Computed values

YAgSnPbS4 (space group P2/m, no. 10) | HSE06 | computed electronic band gap: 1.27 eV
Ca4Mg2CoRh3 (space group C2, no. 5) | PBEsol | computed electronic band gap: 0.00 eV
MgCdSeTe (space group R3m), (11-20) surface, 4.4 Å film | HISS+SOC | computed electronic band gap: 3.53 eV
LaIr2GaGe (space group P4/nmm), (100) surface, 8.4 Å film | r2SCAN | computed electronic band gap: 0.00 eV
Zn2Cd3STe4 (space group P1) | HSE06 | computed electronic band gap: 1.74 eV
MgScGa (10-10) surface (space group P-62m, no. 189), 18.1 Å thin film | LDA | computed electronic band gap: 0.00 eV
Nb2FePtSn2 (space group I-42d, no. 122) | DD-r²SCANH | computed electronic band gap: 0.91 eV
KAuCdS2 (010) surface (space group P2/c, no. 13), 10.7 Å thin film | PBEsol | computed electronic band gap: 2.17 eV
ZrBi (001) surface (space group P213, no. 198), 8.6 Å thin film | HSE06 | computed electronic band gap: 0.00 eV
W5Mo4, (100)-cut slab, approximately 9 Å thick, with Ta on the outermost W sites | HSE06 | computed electronic band gap: 0.00 eV
In5N2P3 (space group Cm, no. 8) | HISS | computed electronic band gap: 0.39 eV
orthorhombic BiMnO3 (001) surface, 10.8 Å thin film | HSE06 | computed electronic band gap: 1.61 eV [measured: bulk BiMnO3 (monoclinic distorted perovskite, C2/c): band gap 0.9 eV (powder, soft X-ray emission and absorption)]